DFT results

Calculations on tetragonal Ti2Ag (#139) (under uniaxial strain of -2.25% in the [001] direction) with r2SCAN yield a unit-cell edge length a of 2.970 Å, a unit-cell edge length c of 11.58 Å, a density of 6.620 g/cm^3, an average nearest-neighbor distance of 2.819 Å, a distance from titanium to the closest atom in its first coordination shell of 2.786 Å and a maximum distance from Ti to its first-shell neighbors of 2.970 Å. In experiments on unstrained Ti2Ag (MoSi2 type (C11b), I4/mmm), a = 2.95 Å.
With HSE06, we obtain for BaCa4Te3Se2 (Cm) (+2.4% biaxial strain in the (010) plane) a unit-cell edge length a of 15.28 Å, a b-axis length of 4.403 Å, a unit-cell edge length c of 11.28 Å, a density of 4.211 g/cm^3, an average nearest-neighbor distance of 3.108 Å and a distance from selenium to the closest atom in its first coordination shell of 2.992 Å.
Calculations on HfPdSb (P-62m) (+0.5% biaxial strain in the (0001) plane) with r2SCAN yield a unit-cell edge length a of 7.015 Å, a unit-cell edge length c of 4.121 Å, a density of 11.54 g/cm^3, an average nearest-neighbor distance of 2.730 Å, a distance from antimony to the closest atom in its first coordination shell of 2.632 Å and a maximum distance from Sb to its first-shell neighbors of 2.955 Å.
Calculations on tetragonal MgNa2SnSe4 (#82) with PBEsol yield a unit-cell edge length a of 6.894 Å, a unit-cell edge length c of 9.648 Å, a density of 3.656 g/cm^3 and an average nearest-neighbor distance of 2.634 Å.
Calculations on rhombohedral Bi3Se4 (#166) (under uniaxial strain of -2% in the [0001] direction) with r2SCAN+D3(BJ) yield a unit-cell edge length a of 4.341 Å, a unit-cell edge length c of 37.00 Å, a density of 7.778 g/cm^3, an average nearest-neighbor distance of 2.904 Å, a distance from selenium to the closest atom in its first coordination shell of 2.854 Å and a maximum distance from Se to its first-shell neighbors of 3.161 Å. In the lab, unstrained Bi3Se4 (R-3m) shows a = 4.29, c = 41.1 Å.
With r2SCAN, we obtain for rhombohedral B13P2 (#166) a unit-cell edge length a of 6.072 Å, a unit-cell edge length c of 12.65 Å, a density of 2.497 g/cm^3 and an average nearest-neighbor distance of 1.764 Å. As measured, it has a = 5.984, c = 11.85 Å and a density of 2.75 g/cm³ (X-ray).
Calculations on orthorhombic Ag3PSe4 (#31) (under biaxial strain of -0.8% in the (100) plane) with r2SCAN yield a unit-cell edge length a of 8.017 Å, a b-axis length of 7.278 Å, a unit-cell edge length c of 6.619 Å, a density of 5.765 g/cm^3, an average nearest-neighbor distance of 2.369 Å and a distance from silver to the closest atom in its first coordination shell of 2.590 Å.
Calculations on InB2N3 (P63/m) with r2SCAN+rVV10 yield a unit-cell edge length a of 4.880 Å, a unit-cell edge length c of 6.377 Å, a density of 4.507 g/cm^3, an average nearest-neighbor distance of 1.560 Å, a distance from nitrogen to the closest atom in its first coordination shell of 1.466 Å and a maximum distance from N to its first-shell neighbors of 1.469 Å.
With HSE06, we obtain for monoclinic ZnWO4 (under biaxial strain of -1% in the (010) plane) a unit-cell edge length a of 4.658 Å, a b-axis length of 5.808 Å, a unit-cell edge length c of 4.881 Å, a density of 7.880 g/cm^3, an average nearest-neighbor distance of 1.866 Å and a distance from oxygen to the closest atom in its first coordination shell of 1.786 Å. Experiment gives ZnWO4 (P2/c) a = 4.699, b = 5.729, c = 4.937 Å (single crystal, 293 K, single-crystal X-ray diffraction, on the paper's own axes). Experiment gives unstrained ZnWO4 (P2/c) a density of 7.8 g/cm³ (experimental density).
Calculations on monoclinic Al2Se3S2 (#8) with HSE06 yield a unit-cell edge length a of 10.43 Å, a b-axis length of 6.224 Å, a unit-cell edge length c of 7.346 Å, a density of 3.464 g/cm^3, an average nearest-neighbor distance of 2.329 Å and a β (conventional cell) of 134.5 deg.
With rev-vdW-DF2, we obtain for tetragonal CdSn2O3 (#99) a unit-cell edge length a of 3.939 Å, a unit-cell edge length c of 13.80 Å, a density of 6.168 g/cm^3 and an average nearest-neighbor distance of 2.229 Å.
With HSE06, we obtain for tetragonal CaSiN2 (#122) a unit-cell edge length a of 5.223 Å, a unit-cell edge length c of 7.031 Å, a density of 3.331 g/cm^3 and an average nearest-neighbor distance of 1.918 Å.
With PBEsol, we obtain for hcp Fe (↑↑ spin arrangement) a unit-cell edge length a of 2.428 Å, a unit-cell edge length c of 3.836 Å, a density of 9.470 g/cm^3 and an average nearest-neighbor distance of 2.376 Å. Experimentally, Fe (alpha, Im-3m) has a density of 7.874 g/cm³.
With HSE06, we obtain for MgCdHg2Te4 (P3m1) a unit-cell edge length a of 4.624 Å, a unit-cell edge length c of 15.11 Å, a density of 6.221 g/cm^3 and an average nearest-neighbor distance of 2.826 Å.
Calculations on monoclinic ZrS2Br2 (#12) with HSE06+D3 yield a unit-cell edge length a of 6.755 Å, a b-axis length of 12.05 Å, a unit-cell edge length c of 7.171 Å, a density of 3.845 g/cm^3, an average nearest-neighbor distance of 2.415 Å and a β (conventional cell) of 111.2 deg.
Calculations on tetragonal MgIn2GeN4 (#121) with r2SCAN yield a unit-cell edge length a of 4.838 Å, a unit-cell edge length c of 9.308 Å, a density of 5.832 g/cm^3 and an average nearest-neighbor distance of 1.978 Å.
Calculations on tetragonal CsSn2Br5 (#140) with r2SCAN yield a unit-cell edge length a of 8.566 Å, a unit-cell edge length c of 15.64 Å, a density of 4.456 g/cm^3, an average nearest-neighbor distance of 2.904 Å, a distance from bromine to the closest atom in its first coordination shell of 2.727 Å and a maximum distance from Br to its first-shell neighbors of 3.124 Å. In the lab, CsSn2Br5 (I4/mcm) shows a = 8.483, c = 15.28 Å (diffraction).
Calculations on orthorhombic Ag2CuF4 (#64) (under biaxial strain of -0.5% in the (001) plane) with r2SCAN yield a unit-cell edge length a of 9.181 Å, a b-axis length of 7.673 Å, a unit-cell edge length c of 6.122 Å, a density of 5.471 g/cm^3, an average nearest-neighbor distance of 2.026 Å and a distance from silver to the closest atom in its first coordination shell of 2.373 Å.
With r2SCAN, we obtain for orthorhombic AlVO4 (#63) a unit-cell edge length a of 5.498 Å, a b-axis length of 8.069 Å, a unit-cell edge length c of 5.825 Å, a density of 3.648 g/cm^3 and an average nearest-neighbor distance of 1.739 Å.
With r2SCAN, we obtain for orthorhombic Zn2CuGaSe4 (#38) a unit-cell edge length a of 3.989 Å, a b-axis length of 7.980 Å, a unit-cell edge length c of 11.29 Å, a density of 5.360 g/cm^3 and an average nearest-neighbor distance of 2.398 Å.
With r2SCAN, we obtain for tetragonal Rh8Ge (#139) (under biaxial strain of +1.5% in the (110) plane) a unit-cell edge length a of 8.041 Å, a unit-cell edge length c of 3.875 Å, a density of 11.88 g/cm^3, an average nearest-neighbor distance of 2.654 Å, a distance from germanium to the closest atom in its first coordination shell of 2.656 Å and a maximum distance from Ge to its first-shell neighbors of 2.777 Å.
With r2SCAN+rVV10, we obtain for C6H14N8NiO2 (P21/c) (at 4 GPa) a unit-cell edge length a of 5.097 Å, a b-axis length of 6.434 Å, a unit-cell edge length c of 13.98 Å, a density of 2.095 g/cm^3, an average nearest-neighbor distance of 1.165 Å and a distance from hydrogen to the closest atom in its first coordination shell of 1.013 Å. As measured, C6H14N8NiO2 (P21/c) has a = 5.438, b = 6.677, c = 15.437 Å (single crystal, 100 K, single-crystal X-ray diffraction, on the paper's own axes).
With r2SCAN, we obtain for tetragonal La2Hf2O5Se2 (#139) (under biaxial strain of +1.5% in the (001) plane) a unit-cell edge length a of 4.111 Å, a unit-cell edge length c of 24.36 Å, a density of 7.039 g/cm^3, an average nearest-neighbor distance of 2.315 Å, a distance from hafnium to the closest atom in its first coordination shell of 1.923 Å and a maximum distance from Hf to its first-shell neighbors of 2.107 Å.
With r2SCAN, we obtain for monoclinic TaNb2VO10 (#8) (at 4 gigapascals) a unit-cell edge length a of 7.522 Å, a b-axis length of 7.426 Å, a unit-cell edge length c of 6.886 Å, a density of 5.403 g/cm^3, an average nearest-neighbor distance of 1.850 Å and a distance from niobium to the closest atom in its first coordination shell of 1.874 Å.